Calculated properties

Crystal; Symmetry; Case; Method; Theoretical E_g [eV]; expt.
BaO3Pb; Imma, No. 74; -; DFT (PBEsol); 0.3; -
HfS2; Fd-3m; -2% biaxial strain in the (111) plane; PBE0@PBE; 2.0; unstrained HfS2 (P-3m1): band gap = 1.96 eV (indirect)
C2HfSi; P3m1, No. 156; -; DFT (PBE); 0.9; -
ZnTaSbO6; F-43m; -; HSE03; 0.5; -
O6Si2SnZn; C2/c, No. 15; +0.75% biaxial strain in the (100) plane; HSE06@PBE; 4.2; -
ordered ZnSn0.5Ge0.5O3; R3, No. 146; -; HSEsol; 2.8; -
Be4PbSSe4; Imm2, No. 44; -; r2SCANh; 1.1; -
H12CuSnN2O6; P-1; -; PBEsol+D3; 0.7; -
Pt2GeSi; Pmc21; -; optB88-vdW; 0.0; -
Br2MoO2; Cc, No. 9; -; HSE06@PBE; 2.3; -
In3PAs2; C2; C2 order with 56% unlike pairs; WC; 0.0; In3PAs2 (alloy, F-43m): band gap = 0.7 eV (0 K, transmission edge and photoluminescence)
ordered Ba0.5Sr0.5ZrO3; P4/mmm, No. 123; -1.5% biaxial strain in the (001) plane; DFT (PBEsol); 3.2; -